crystal  symmetry  case  experiment  theory  remark  calculated band gap [eV]
tetragonal Pt-Pd compound Pt3Pd  No. 139  under biaxial strain of -1.5% in the (001) plane  -  hybrid DFT (HSE06)  -  0.00
In4Ga3P3As4  R3m  -3% uniaxial strain along [0001]  -  DFT (r2SCAN)  -  0.47
BaRuNiGe2  I-4m2  -  -  hybrid DFT (HSE06)  -  0.00
trigonal CoSF  No. 156  -  -  rVV10  -  0.80
monoclinic Sc2InGaN4 (scandium indium gallium nitride)  No. 12  -  -  evGW0@r2SCAN  -  3.08
rhombohedral HInS2  No. 160  -  -  rMGGAC  doubtful: the run may have ended in a false, metastable or unconverged electronic or spin state  3.29
tetragonal Y-Al-Sn compound Y6AlSn  No. 123  fixed Sc6AlSn cell  -  hybrid DFT (HSE06)  -  0.00
cubic Na4Cl3Br  No. 221  -  -  hybrid DFT (HSE06)  -  6.21
orthorhombic Ta2NbAsSb2  No. 38  -  -  HSE12s  -  0.00
tetragonal Cs5AgI4 (cesium silver iodide)  No. 139  -  -  hybrid DFT (HSE06)  -  2.13
orthorhombic Al-Mo-Ni compound Al2MoNi  No. 65  -  -  hybrid DFT (HSE06)  -  0.00
tetragonal CaGa2SiN4  No. 121  pressurized to 12 GPa  -  DFT (r2SCAN)  -  2.68
zinc-blende InSb  -  -  band gap = 0.17 eV (zincblende, 300 K)  PBE0  -  0.91
orthorhombic IrCrO4 (iridium chromium oxide)  No. 65  -  -  hybrid DFT (HSE06)  doubtful  0.00
trigonal ScTlSnBr6 (scandium thallium tin bromide)  No. 149  ε_[1-100] = -1.5%, uniaxial  -  SCAN0  -  4.45
SnSiC  P-3m1  on the lattice of GeSiC  -  AM05  -  0.00
chalcopyrite InGaAs2  -  -  Ga0.5In0.5As (alloy, F-43m): band gap = 0.81 eV  r2SCAN+D3(BJ)  -  0.55
CuHg2GaTe3S  Cm  +1.2% biaxial strain in the (001) plane  -  DFT (r2SCAN)  doubtful: the gap is so narrow that the bands may be crossed or inverted  0.08
chalcopyrite MgSiP2  -  ε_[100] = +3%, uniaxial  unstrained MgSiP2 (I-42d): band gap = 2.2 eV  hybrid DFT (HSE06)  -  1.88
Mg3CdO4  Pmm2  -  -  sX-LDA  -  2.41
monoclinic SeO3  No. 14  -  -  optPBE-vdW  -  2.21
tetragonal Ba-Zn-Ag compound BaZnAg3  No. 107  -  -  hybrid DFT (HSE06)  -  0.00
orthorhombic Y-Ti-Ag compound YTiAg4  No. 65  fixed YScAg4 cell  -  HSE12s  -  0.00
monoclinic MgVI4 (magnesium vanadium iodide)  No. 10  -  -  SCAN0  -  4.87